ZnK3F6 (space group P-1), oxygen dopant on a fluorine site (O_{F}) (site 1 of 3), 1 in 18 / DFT (PBEsol) / substitution energy 2.09 eV
Pt5Ta(100) slab (space group Cmmm), 9.8 Å film / HSE12 (remark: doubtful: it includes the strain energy of another functional's geometry) / surface energy 2.43 J/m²
Al2BaGe2(101) slab (space group I4/mmm), 12.1 Å film / EV93 / density of states within about 0.2 eV of the Fermi level 0.283 states/eV per atom
Sn3TiS8 (space group P2/m) / rev-vdW-DF2 / energy of formation -0.71 eV per atom
CaMg3O4 (space group Cmmm), Bi substituting for Ca, 1 in 6 / optPBE-vdW / net spin moment of the cell 1 μB / largest spin moment on one atom 0.291 μB
Ru6TiTa (space group Pmm2) / BEEF-vdW (remark: doubtful: it includes the strain energy of another functional's geometry) / energy of formation -0.17 eV per atom
Fe4TaSc (space group F-43m) / HISS / density of states within about 0.4 eV of the Fermi level 0.282 states/eV per atom / spin polarisation near the Fermi level 68.95 % / largest spin moment on one atom 3.008 μB [experimental value: Fe4TaSc (alloy, P63/mmc): ordered moment = 0.38 μB (for Fe, 1.5 K, neutron powder diffraction)]
TiHf2Ge2(101) slab (space group P4/mbm), 9.8 Å film / SG4 (remark: doubtful: it includes the strain energy of another functional's geometry) / surface energy 2.40 J/m²
LaCu2O4 (space group I41/a), neutral Cu vacancy, 28-atom cell / HSEsol / net spin moment of the cell 1 μB / largest spin moment on one atom 0.676 μB
Sn2Ba3(100) slab (space group P43212), 9.8 Å film / DFT (LDA) (remark: doubtful: it includes the strain energy of another functional's geometry) / surface energy 0.63 J/m²
Al2PtSr(11-20) slab (space group R-3m), 10.8 Å film / DFT (r2SCAN) / surface energy 1.17 J/m²
Ca6Sn2O (space group Fm-3m) / revTPSS (remark: doubtful: it includes the strain energy of another functional's geometry) / energy of formation -1.15 eV per atom
Ni2Cu2AgCa (space group Imm2) / DFT (r2SCAN) / density 7.591 g/cm³ / mean distance to the nearest neighbour 2.607 Å / mean distance from Cu to its 6 nearest neighbours 2.479 Å / mean distance from Ni to its 6 nearest neighbours 2.473 Å
In3Te2(11-20) slab (space group R-3m), 6.5 Å film / DFT (PBEsol) / work function 4.24 eV
Nb2TiN3 (space group P-6m2), carbon dopant on a nitrogen site (C_{N}) (next to 6 Nb), 1 in 12 / MS-PBEl (remark: doubtful: it includes the strain energy of another functional's geometry) / substitution energy 1.81 eV
VIr3 (space group Pm-3m), (311) surface, 6.9 Å film / hybrid DFT (HSE06) / work function 4.73 eV